Simulation summary

Formula; Symmetry; System; Functional; Remark; Result; observed
As2IrPt2Y5; Cmcm, no. 63; -; r²SCAN+rVV10; -; atomic volume 23 Å³/atom; -
BeSiZr; P6_3/mmc, no. 194; -; r²SCAN+rVV10; -; atomic volume 14 Å³/atom; -
InMg2; P-62m, no. 189; -; DFT-r2SCAN; -; magnetic moment per atom 0.0 μB/atom; -
DyRuSi; Pnma, no. 62; -; DFT-r2SCAN; -; heat of formation -0.9 eV/atom; -
NO2PtRh; P2_1/c, no. 14; -; DFT-r2SCAN; -; bulk modulus 270 GPa; -
wurtzite aluminium antimonide; -; -; DFT-r2SCAN; -; heat of formation -0.3 eV/atom; AlSb (F-43m): formation enthalpy = -50.4 kJ/mol
AlSiZr; I4_1/amd, no. 141; -; DFT-r2SCAN; -; "mass density 4.64 g cm⁻³; signed distance to the hull of all other phases (positive above) 108 meV per atom; cohesion energy 5.21 eV/atom; electronic DOS g(EF) 0.41 per eV per atom"; -
Pb5Sn4Te10(001) surface; P4/m, no. 83; -; DFT-r2SCAN; -; surface formation energy 0.2 J/m2; -
ML InSe structure no. 926420 (additional atoms: 1 F, 2 O); -; -; our DFT code (PBEsol); -; energy relative to the starting structure -3.35 eV; -
BiPdTe; P213; -; DFT-r2SCAN; -; atomic volume 25 Å³/atom; -
B4NiSc; Cmmm, no. 65; H at an interstitial site; DFT-PBE; -; "H–host binding energy for a single guest atom -1.04 eV; lattice volume expansion due to a single hydrogen interstitial 2.3 Å³; change in total magnetization of the cell upon insertion of one H atom 0.00 μ_B"; -
B3C2Ni2Th2; Cmcm, no. 63; -; DFT-r2SCAN; -; heat of formation -0.5 eV/atom; -
lutetium orthoaluminate; R3c, no. 161; -; DD-r²SCANH with spin-orbit coupling; -; computed bandgap 8.4 eV; -
dilithium molybdate; R-3, no. 148; -; DFT-r2SCAN; -; heat of formation -2.3 eV/atom; formation enthalpy = -363.36 kcal/mol (298 K)
Σ3(111) grain boundary in iron decorated with boron and molybdenum; -; -; our DFT code (PBE); -; "solute segregation energy -1.19 eV per solute; grain-boundary embrittlement energy E_emb -0.531 eV per solute; excess volume per GB area ΔV/A 0.961 Å"; -
Ca2AcCu2Si2; C2/m; -; DFT-r2SCAN; -; heat of formation -0.5 eV/atom; -
B2O6PbTe; R-3, no. 148; -; r²SCAN+rVV10; -; magnetic moment per atom 0.0 μB/atom; -
MoS2: monolayer MoS2 with 1 H added and 3 Mo removed, structure 856c11; -; -; our DFT code (PBEsol); -; energy relative to the starting structure -2.25 eV; -
Co2Ga3Ni; P-3m1, no. 164; -; DFT-r2SCAN; -; "mass density 9.03 g cm⁻³; cohesion energy 4.02 eV/atom; electronic DOS g(EF) 0.309 per eV per atom"; -
600 °C-grown Ge with 10^19.9/cm³ Ga doping; -; -; VASP (PBEsol); -; "log10 p (cm^-3) 19.90; acceptor depth 0.00790 eV"; -
B2 IrLu; -; -; DFT-r2SCAN; -; magnetic moment per atom 0.0 μB/atom; -
HSeY; R-3m, no. 166; spin-restricted; r²SCAN+rVV10; -; computed bandgap 1.1 eV; -
AuIr5Rh4; P4mm, no. 99; -; DFT-PBEsol; -; magnetic moment per atom 0.0 μB/atom; -
cation-initiated GaP-on-Si7Ge heterostructure containing Ga–Si atom pairs, with the substrate under +2.2% strain; -; -; our DFT code (r²SCAN); positive if it keeps its carrier in the second material; "valence band offset 1.17 eV; CB offset -0.139 eV"; -